First-principles data

Within HSE06 hybrid DFT, Cs2ZrTe3O12 [R-3m] is found to have a computed E_gap of 3.6 eV.
Within r2SCAN meta-GGA, Hf18Cu24Si12C [Amm2] (non-spin-polarized) is found to have a volumetric mass density of 10.37 g/cm³, a cohesive energy per atom of 5.44 eV/atom and an electronic density of states at the Fermi level N(E_F) of 0.294 per eV per atom.
Within r2SCAN meta-GGA, Nb3Sb2Te5 [P42/mnm] is found to have a magnetization M of 0.0 μB/atom.
HfCo4Al [F-43m] was studied in r2SCAN meta-GGA, where its average volume per atom equals 13 Å³ per atom.
sanmartinite (ZnWO4) was studied in DFT (PBEsol), where its average volume per atom equals 11 Å³ per atom. In experiments on ZnWO4 (P2/c), the volume is 11.03 Å³/atom (diffraction).
ordered GeSe0.25S0.75 [P-1] was studied in a fit to the RPA's screening (on r2SCAN's bands), where its screening parameter μ equals 1.25 Å⁻¹.
Ba5SiO4Br6 [C2/c] was studied in HSE06 hybrid DFT, where its computed E_gap equals 5.8 eV.
Ag2MgSiS4 [Pc] (ion: Ag, by: vacancy, directions: 3) was studied in HSE06 (on a learned potential's structures, which DFT didn't relax again where its forces were small, with any size correction from that potential's own relaxations, and in HSE06's lattice), where its Ag vacancy migration barrier for 3D diffusion (HSE06) equals 0.559 eV.
Within HSE06 hybrid DFT, Sr2Ge [Pnma] is found to have a computed E_gap of 0.7 eV.
Within r2SCAN meta-GGA, the (10-10) surface of Fe3GaSn2 [P6/mmm] is found to have a surface energy γ of 1.3 J/m2.
Within HSE06 hybrid DFT, K3GaS3 [P21/c] is found to have a computed E_gap of 3.9 eV.
Gd5Y3O12 [C2/c] was studied in HSE06 hybrid DFT, where its computed E_gap equals 5.3 eV.
ZrBe8Sn7As16(101) [I-4] was studied in r2SCAN meta-GGA (remark: may be polar), where its surface energy γ equals 0.9 J/m2.
CsTmCdTe3 [Cmcm] (start: r²SCAN) was studied in GW (G0W0@r2SCAN) (remark: 4f levels left out), where its computed E_gap equals 2.9 eV. Measurements on it find a band gap of 2.01 eV (orthorhombic).
ThNi2Si2 [I4/mmm] was studied in r2SCAN meta-GGA, where its average volume per atom equals 16 Å³ per atom. In the lab, it shows a volume of 15.87 Å³/atom (diffraction).
BaCdS2(001) [Pnma] was studied in band alignment (HSE06, as a correction to r2SCAN+rVV10) (remark: about 1.6 eV less on a face of like energy), where its VBM offset below the O₂/H₂O redox level at pH 7 (HSE06) equals 1.20 eV.
Within r2SCAN+rVV10, PrSnGe [Cmcm] is found to have a formation energy of -0.7 eV/atom.
Within r2SCAN meta-GGA, ilmenite-type CuVO3 [R-3] is found to have an elongation of the equilibrium crystal shape of 1, an equilibrium morphology flatness of 1.341, a dominant facet family's share of the equilibrium crystal shape (ECS) area of 51 %, an average surface energy of the equilibrium crystal shape of 0.64 J/m2, a formation energy of a 5-nanometer particle of -1.864 eV/atom and a Wulff crystal sphericity of 0.90.
Co12Pt17(100) [I-43m] was studied in r2SCAN meta-GGA, where its E_vac − E_F equals 5.0 eV.
Within r2SCAN meta-GGA, La36W5TeO72 [P-1] is found to have an average volume per atom of 16 Å³ per atom.
Within r2SCAN, against HSE06's band edges, a Fe interstitial defect in scheelite-type BaMoO4 [I41/a] is found to have an E_C − E_D of 1.05 eV, an acceptor level above the VBM of 5.04 eV and a min(E_T − E_V, E_C − E_T) for the deepest defect level of 2.55 eV.
The (101) surface of ScIrIn5 [P4/mmm] was studied in r2SCAN meta-GGA, where its surface energy γ equals 0.9 J/m2.
Na2BSO4F3(100) [P-1] was studied in r2SCAN+rVV10, where its surface energy γ equals 0.3 J/m2.
Within TASK, La3RhO6 [R-3] is found to have a computed E_gap of 1.8 eV.
Within r2SCAN meta-GGA, fcc RuH is found to have a modulus of elasticity in shear of 178 GPa and a Young's modulus of elasticity of 446 GPa.
La2Ni2In [P4/mbm] was studied in r2SCAN+rVV10, where its formation energy equals -0.4 eV/atom.
ZrMoAl(100) [Amm2] was studied in r2SCAN meta-GGA, where its *H2O adsorption energy ΔE from r2SCAN equals -0.99 eV, its *NH3 adsorption energy ΔE from r2SCAN equals -1.24 eV and its r2SCAN adsorption energy difference (H2O minus NH3) equals 0.244 eV.
Nb6OsPd [I4/mmm] was studied in r2SCAN meta-GGA, where its compression modulus equals 212 GPa.
RbCaBr3 [Pnma] was studied in G0W0 with spin-orbit coupling, where its computed E_gap equals 7.1 eV.
Sr2PtGa [R3m] was studied in optB86b-vdW, where its formation energy equals -0.7 eV/atom.
Within r2SCAN meta-GGA, Sm2RhGe3(11-21) [P63/mmc] is found to have an E_vac − E_F of 3.8 eV.
Within r2SCAN+rVV10, CuCdGaS3 [Cm] is found to have a formation energy of -0.7 eV/atom.